A neutral Mo vacancy (6-fold site) in Mo₂Hf₂C₃ (R3m) (periodic cell with 28 atoms) was studied in DFT (r2SCAN), where its density of states within about 0.4 eV of the Fermi energy equals 0.449 states/eV per atom.
Within DFT (PBEsol), the (110) surface of rock-salt NaCl (Fm-3m) (4.0 Å film) is found to have an average nearest-neighbor distance ⟨dNN⟩ of 2.635 angstrom, a height difference between the highest and lowest nuclei in the film of 2.070 angstrom and a minimum nearest-neighbour distance of 2.635 angstrom.
Within DFT (PBEsol), a (100) slab of Cd₅S₂Se₂Te (Imm2) (slab thickness = 6.4 Å) is found to have a calculated bandgap energy of 1.6 eV.
The (11-20) surface of GaAlBi2 (P3m1) (4.5 Å film) was studied in DFT (PBEsol), where its electron affinity (EA) equals 3.6 eV.
Within MACE-MPA-0 (machine-learned potential), a neutral Mo vacancy in Mo₂TaTiSi₈ (C222) (24-atom simulation cell, with respect to the elemental phases) is found to have an energy of formation of 3.2 eV.
Sn2S3Se (Cm) was studied in PBE+D3(BJ), where its mean spacing of neighbouring layers equals 5.864 angstrom.
A two-dimensional crystal of BN (boron nitride) (P-6m2) (4L) was studied in HSE06@PBE, where its calculated direct gap Eg,dir equals 5.840 eV. In the lab, BN (hexagonal layered, P63/mmc) shows a smallest direct gap of 6.36 eV (film, 300 K, photocurrent excitation spectroscopy).
Sn₅MgO₆ (Pmm2) was studied in MACE-MPA-0+D3(BJ) (machine-learned potential) (remark: without LO-TO splitting), where its top zone-centre optical mode equals 597 cm^-1.
Within DFT-LDA, ZrPbS₃ (Pnma) is found to have a formation energy from the elements of -1.3 eV per atom.
Within DFT (PBEsol), Cu₆BrF₂I₃ (P31m) is found to have a frequency of the highest optical mode at Γ in the computed cell of 331.4 cm^-1.
A neutral Al vacancy (site 2 of 2) in D022 TiAl3 (I4/mmm) (36-atom cell, Al-rich) was studied in DFT (PBEsol), where its energy of formation equals 2.7 eV.
Neutral antisite Te on the W sublattice (next to 6 S) in W₂S₃Te (P3m1) (periodic cell with 24 atoms) was studied in DFT (PBE), where its calculated largest eigenvalue gap in the neighborhood of the Fermi level equals 0.504 eV and its calculated HOMO-LUMO gap equals 0.000 eV.
Within hybrid DFT (HSE06), a two-dimensional crystal of MgP₂TiS₆ (C2) (layer number N = 1) (remark: not the ground state) is found to have a magnetic moment per atom of 0.2 μB/atom.
MgZnSe2 (P63mc) was studied in DFT (PBE), where its stiffness matrix element C13 equals 30.86 GPa, its stiffness matrix element C33 equals 91.53 GPa and its stiffness matrix element C44 equals 16.52 GPa.
Within HSE06@PBE, the (110) surface of zinc-blende HfC (F-43m) (14.1 Å film) is found to have an ionisation energy of 3.5 eV.
Within DFT (PBEsol), the (100) surface of InGaN2 (Pmn21) (6.8 Å film) (remark: doubtful: it includes the strain energy of another functional's geometry) is found to have an E_surf of 1.5 J m⁻².
NaNbO₃ (sodium metaniobate) (R3c) was studied in DFT (PBE), where its frequency of the highest optical mode at Γ in the computed cell equals 881.7 cm^-1.
The (100) surface of TaMnGe4 (C2/m) (16.5 Å film) was studied in DFT (PBEsol), where its E_surf equals 1.2 J m⁻².
Within r2SCAN+D3(BJ), Ti-site Sc in TiS₃ (titanium trisulphide) (P2₁/m) (x_Sc = 12.5%) is found to have an a of 4.999 angstrom, a cell parameter along the b axis of 3.399 angstrom, a c lattice constant of 8.848 angstrom, a mean distance between the dopant and its 8 nearest neighbours of 2.625 angstrom and a change in average atomic volume of 1.460 %.
The (110) surface of MoNi4 (I4/m) (12.2 Å film) was studied in DFT (PBE), where its E_surf equals 2.5 J m⁻².
WSSe (R3m) was studied in RPBE (remark: doubtful: it includes the strain energy of another functional's geometry), where its formation energy from the elements equals -0.5 eV per atom.
Si-site In in Ge₃Si (C2/m) (biaxial ε∥ = +1% on (11-20), doping level 1/8) was studied in SevenNet-l3i5 (machine-learned potential), where its substitution energy E_sub equals 0.6 eV.
Al-site Pb (next to 1 As and 3 Sb) in Al₂Ga₂AsSb₃ (Pm) (x_Pb = 25%) was studied in DFT (PBEsol), where its calculated HOMO-LUMO gap equals 0.000 eV.
Within DFT-LDA, W2CrMoO12 (P4) is found to have a formation energy from the elements of -2.3 eV per atom.